compound & symmetry & experimental value & functional & result \\
\hline
monoclinic NaGaP & C2/m, no. 12 & - & r2SCAN meta-GGA & mean atomic volume 21.3 Å3/atom \\
tetragonal Cu$_4$AuZn$_4$ & I4/mmm, no. 139 & - & r2SCAN meta-GGA & N(E$_F$) with SOC 0.27 per eV per atom \\
orthorhombic YScSi$_2$ & Amm2, no. 38 & - & r2SCAN meta-GGA & worst-axis ρ$_{0λ}$ 48.6 ×10⁻¹⁶ Ω m² \\
monoclinic Zr$_2$FeCo$_6$ & C2/m, no. 12 & - & r2SCAN meta-GGA & ⟨V$_{Bader}$⟩(Zr) 13.3 Å3; ⟨V$_{Bader}$⟩(Fe) 12.2 Å3; ⟨V$_{Bader}$⟩(Co) 13.4 Å3 \\
trigonal KCrVCl$_6$ & P$\bar{3}$1c, no. 163 & - & r2SCAN+U+rVV10 & Cr NQCC (absolute value) 1.17 MHz; max. NQR freq. (Cr) 0.587 MHz; V$_{zz}$(V) 0.55 ×10²¹ V/m²; EFG asymmetry (V) 0.00; V NQCC (absolute value) 0.692 MHz; max. NQR freq. (V) 0.148 MHz \\
Nb3MoRu & Cmcm & - & r2SCAN meta-GGA & V$_{zz}$(Mo) -2.81 ×10²¹ V/m²; EFG asymmetry (Mo) 0.19; Mo NQCC (absolute value) 1.49 MHz; max. NQR freq. (Mo) 0.445 MHz; V$_{zz}$(Ru) 1.52 ×10²¹ V/m²; EFG asymmetry (Ru) 0.83 \\
monoclinic C$_8$H$_{14}$N$_{18}$ & P2$_1$/c, no. 14 & - & r2SCAN+rVV10 & ⟨V$_{Bader}$⟩(C) 9.3 Å3; ⟨V$_{Bader}$⟩(H) 4.6 Å3; ⟨V$_{Bader}$⟩(N) 12.9 Å3 \\
tetragonal Y$_2$MgIr$_5$B$_2$ & P4/mbm, no. 127 & - & r2SCAN meta-GGA & intraband plasma frequency 3.48 eV; root mean square (RMS) electron velocity on the Fermi surface 4.75 ×10⁵ m/s; ρ$_0$ × λ 21.3 ×10⁻¹⁶ Ω m²; lowest plasma frequency ω$_p$ 3.27 eV; plasma frequency along the direction where it is highest 3.86 eV; ρλ product along the best axis 17.6 ×10⁻¹⁶ Ω m² \\
tetragonal Cr$_3$Pd$_{12}$Ag & P4/mmm, no. 123 & - & r2SCAN meta-GGA & g(E$_F$) 1.36 per eV per atom \\
Y4Bi2SbSe & P2/m & - & r2SCAN+rVV10 & spectral width of the indefinite-permittivity range 0.00 eV; average interband ε₂ between 800 and 2500 nm 3.6 \\
fluorite-type manganese(II) fluoride & - & MnF2 (P42/mnm): refractive index 1.4 (single crystal, at 6000 nm); MnF2 (rutile, P42/mnm): electronic permittivity 2.25 (single crystal, along c, infrared reflectivity) & r2SCAN+U shifted to the HSE06 gap & refractive index in the long-wavelength limit 1.55; electronic dielectric constant 2.39; refractive index n (λ = 589 nm) 1.56; Abbe no. 74; direct absorption onset at α = 1 μm⁻¹ 6.37 eV; computed onset–gap separation (E$_{onset}$ − E$_{gap}$) 1.07 eV \\
monoclinic AgCu$_2$PdF$_8$ & C2/m, no. 12 & - & r2SCAN+U & V$_{zz}$(Ag) 18.2 ×10²¹ V/m²; EFG asymmetry (Ag) 0.22; V$_{zz}$(Cu) -20.0 ×10²¹ V/m²; EFG asymmetry (Cu) 0.10; Cu NQCC (absolute value) 106 MHz; max. NQR freq. (Cu) 53.2 MHz \\
triclinic Pd$_{12}$Te & P$\bar{1}$, no. 2 & - & r2SCAN meta-GGA & E$_{form}$ -0.08 eV per atom \\
monoclinic Lu$_2$O$_2$(O$_2$) & C2/m, no. 12 & - & r2SCAN meta-GGA & B$_0$ 174 GPa \\
orthorhombic Ba$_2$InSbTe$_5$ & Cmc2$_1$, no. 36 & - & r2SCAN+rVV10 & electron density-of-states effective mass 0.24 m_0; electron effective density of states (Nc) at 300 K 2.9e+18 cm^-3; energy separation between the two lowest conduction bands 0.24 eV; hole effective mass 0.49 m_0; m$_h$* (DOS) 1.1 m_0; effective density of states in the valence band at 300 K 2.9e+19 cm^-3 \\
gamma-In2Se3 & P61 & - & r2SCAN+rVV10 & B/G ratio 2.02; longitudinal sound velocity v$_L$ 2.94 km s⁻¹; shear-wave speed c$_s$ 1.60 km s⁻¹; average sound velocity 1.79 km s⁻¹; θ$_D$ 174 K; minimal lattice thermal conductivity (k$_{min}$) 0.36 W/m-K \\